First-principles data

Compound	Space group	Case	Functional	Remark	Electron effective mass [electron masses]	measured
wurtzite ZnS	P63mc	-	GGA-PBEsol	-	0.17	electron mass = 0.28 m_e (experimental value quoted from Madelung's 1992 compilation)
sodium platinum sulfide (Na2PtS2)	Immm	ε_[010] = +0.8%, uniaxial	optPBE-vdW	doubtful	0.42	-
In2AlGaSe6	R3m	+1.5% uniaxial strain along [11-20]	r2SCAN+D3(BJ)	-	0.16	-
C18H8N4O2	C2/m	-	HSE06+D3	-	1.38	-
ordered Ba1.5Sr0.5SnO4	Amm2	-	r²SCAN	-	0.39	-
hafnium vanadium oxide (HfVO4)	C2/m	-	GGA-PBEsol	doubtful: the gap is so narrow that the bands may be inverted	2.47	-
α-KrF2	I4/mmm	at 1 GPa	r2SCAN+rVV10	-	0.97	-
strontium gallium tantalum sulfide (SrGaTaS5)	C2/c	-	r²SCAN	-	0.22	-
C10ZnMn2O10	P-1	-	rVV10	doubtful: two programs disagree under rVV10	3.61	-
Au2CdGeS4	Pmn21	under biaxial strain of -0.8% in the (100) plane	r²SCAN	-	0.52	-
C8H2Cl4O4	C2/m	under an applied pressure of 3 GPa	BEEF-vdW	-	2.45	-
MgCd3SSe3	P3m1	-1.5% biaxial strain in the (0001) plane	vdW-DF3-opt1	-	0.10	-
lithium niobium nitride (LiNbN2)	R-3m	-	GGA-PBEsol	-	0.65	-
hafnium tin oxide (HfSnO4)	P-4m2	under an applied pressure of 6 GPa	MS2	-	0.30	-
MgZnPbTiO6	R3	-	r²SCAN	doubtful	0.53	-
Sn2Zn2SeTe3	P3m1	-	rev-vdW-DF2	-	0.47	-
YAl2BN4	P2/m	-	r²SCAN	-	0.44	-
YGe3O6H3	R3m	in the ScGe3O6H3 lattice	GGA-PBEsol	-	0.74	-
Al5GaP5As	Pmm2	shear strain of +2.25% between the [001] and [010] directions	LDA	-	0.32	-
H3PSe4	Cm	-	PBEsol+D3(BJ)	doubtful	1.28	-
cubic perovskite TlNiF3	-	-	r²SCAN	-	1.32	-
CsKInBi	R3m	at 1 GPa	BLYP	-	0.52	-
Hg2GeTe4	I-42m	-	GLLB-SC	-	0.08	-
ordered GeSe0.5Te0.5	Pmn21	under biaxial strain of +1.2% in the (010) plane	r2SCAN+rVV10	-	0.31	-